(112̄0) ZnSiN₂ surface in P3m1, trigonal, 4.6 Å slab by HSE06@PBE → calculated minimum vertical band gap 2.491 eV
SiP₂ in Pbam, orthorhombic, 2D slab, 3L by PBE+D3(BJ) → calculated minimum vertical band gap 0.843 eV; vs experimental value: bulk SiP2 (Pbam): optical gap 1.89 eV (300 K, optical absorption)
(1 1 0) Cs₂BrI surface in P4/mmm, tetragonal, 12.4 Å slab by HSE06@PBE → calculated minimum vertical band gap 4.577 eV
(0 1 0) AgCuS surface in Cmcm, orthorhombic, 3.4 Å slab by DFT (PBE) → calculated minimum vertical band gap 1.460 eV; vs experimental value: bulk AgCuS (room-temperature orthorhombic (beta), Cmc21): band gap 0.9 eV (optical diffuse reflectance)
SnF₄ in I4/mmm, tetragonal, 2D slab, 2L by r2SCAN+D3(BJ) → calculated minimum vertical band gap 4.800 eV
(1 1 0) CsCl-type RbBr surface, 8.6 Å slab by hybrid DFT (HSE06) → calculated minimum vertical band gap 4.647 eV; vs experimental value: bulk RbBr (NaCl structure, Fm-3m): band gap 7.2 eV
alpha-Rh₂O₃ by RPBE → calculated minimum vertical band gap 0.806 eV; vs experimental value: Rh2O3 (III, Pbca): band gap 1.2 eV
SnSb₂Te₄ in R3̄m, rhombohedral, 2D slab, 2L by DFT (PBE) → calculated minimum vertical band gap 0.365 eV
Y₂HfSiO₇ in Cm, monoclinic by HSE06@PBE → calculated minimum vertical band gap 6.455 eV
(112̄0) AlBN₂ surface in P3m1, trigonal, 7.1 Å slab by PBE0@PBE → calculated minimum vertical band gap 4.048 eV
Cd₃SSe₂ in Cmc2₁, orthorhombic by PBE0@PBE → calculated minimum vertical band gap 2.135 eV
(112̄0) CaCd₂As₂ surface in P3̄m1, trigonal, 4.4 Å slab by hybrid DFT (HSE06) → calculated minimum vertical band gap 1.701 eV
(1 1 0) KRbAu₂ surface in Fm3̄m, cubic, 11.6 Å slab by hybrid DFT (HSE06) → calculated minimum vertical band gap 0.915 eV
Bi4Sb2Te9 in C2/m by DFT (LDA) (remark: doubtful: the gap is so narrow that the bands may be crossed or inverted) → calculated minimum vertical band gap 0.066 eV
In₂TeSe in R3m, rhombohedral by r2SCAN+D3(BJ) → calculated minimum vertical band gap 0.432 eV
MgZnTe₂ in P3m1, trigonal by DFT (PBEsol) → calculated minimum vertical band gap 1.260 eV
(1 0 0) Ga₂AlAsSb₂ surface in Imm2, orthorhombic, 8.6 Å slab by revTPSS → calculated minimum vertical band gap 0.560 eV
AlSb in F-43m, (110) surface, 10.9 Å film by TPSS → calculated minimum vertical band gap 1.193 eV; vs experimental value: AlSb (F-43m): smallest direct gap 2.22 eV (single crystal, 300 K, p-type, electroreflectance)
hexagonal Na₃Bi in P6₃/mmc, hexagonal by hybrid DFT (HSE06) → calculated minimum vertical band gap 0.239 eV; vs experimental value: Na3Bi (bilayer (two triple layers), (001) oriented, P63/mmc): band gap 0.41 eV (few layers, film, 2 layers, 5 K, scanning tunnelling spectroscopy)
RbNaLi₂O₂ in Pmn2₁, orthorhombic by HSE06@PBE → calculated minimum vertical band gap 3.108 eV
pyrite-type PtP2 in Pa-3, (001) surface, 5.7 Å film by hybrid DFT (HSE06) → calculated minimum vertical band gap 1.033 eV
(1 0 0) SrCu₂O₃ surface in Cmmm, orthorhombic, 3.9 Å slab by DFT (PBEsol) (remark: doubtful: the gap is so narrow that the bands may be crossed or inverted) → calculated minimum vertical band gap 0.097 eV
(0 1 0) Ag₂O₃ surface in Fdd2, orthorhombic, 12.9 Å slab by DFT (r2SCAN) → calculated minimum vertical band gap 0.520 eV
(0 0 1) AgReO₄ scheelite surface, 8.7 Å slab by HSEsol → calculated minimum vertical band gap 3.957 eV
(0001) corundum-type Ga₂O₃ surface, 6.7 Å slab by DFT (LDA) → calculated minimum vertical band gap 3.120 eV; vs experimental value: bulk Ga2O3 (α (corundum), R-3c): smallest direct gap 5.3 eV
(1 0 0) Sc₂S₂Se surface in I4̄m2, tetragonal, 7.5 Å slab by PBE0 → calculated minimum vertical band gap 2.011 eV
Cu2O in Pn-3m, (111) surface, 9.8 Å film by DFT (PBEsol) → calculated minimum vertical band gap 0.581 eV; vs experimental value: bulk Cu2O (Pn-3m): band gap 2.17 eV (yellow series)
GeBi₂Te₄ in R3m, rhombohedral, 2D slab, layer number N = 1 by rVV10 → calculated minimum vertical band gap 0.562 eV; vs experimental value: bulk GeBi2Te4 (R-3m): optical gap 0.23 eV (298 K)
TlInS₂-II by DFT (PBEsol) → calculated minimum vertical band gap 0.991 eV; vs experimental value: TlInS2 (layered, C2/c): smallest direct gap 2.58 eV (10 K, absorption and reflection spectroscopy)
K4ZnP2 in R-3m, (11-20) surface, 8.4 Å film by DFT (PBE) → calculated minimum vertical band gap 0.363 eV
(1 1 1) Cs₂GeCl₆ surface in Fm3̄m, cubic, 22.8 Å slab by HSE06@PBE → calculated minimum vertical band gap 3.439 eV
(0 1 0) P₂Te₃ surface in Pnma, orthorhombic, 3.8 Å slab by hybrid DFT (HSE06) → calculated minimum vertical band gap 2.076 eV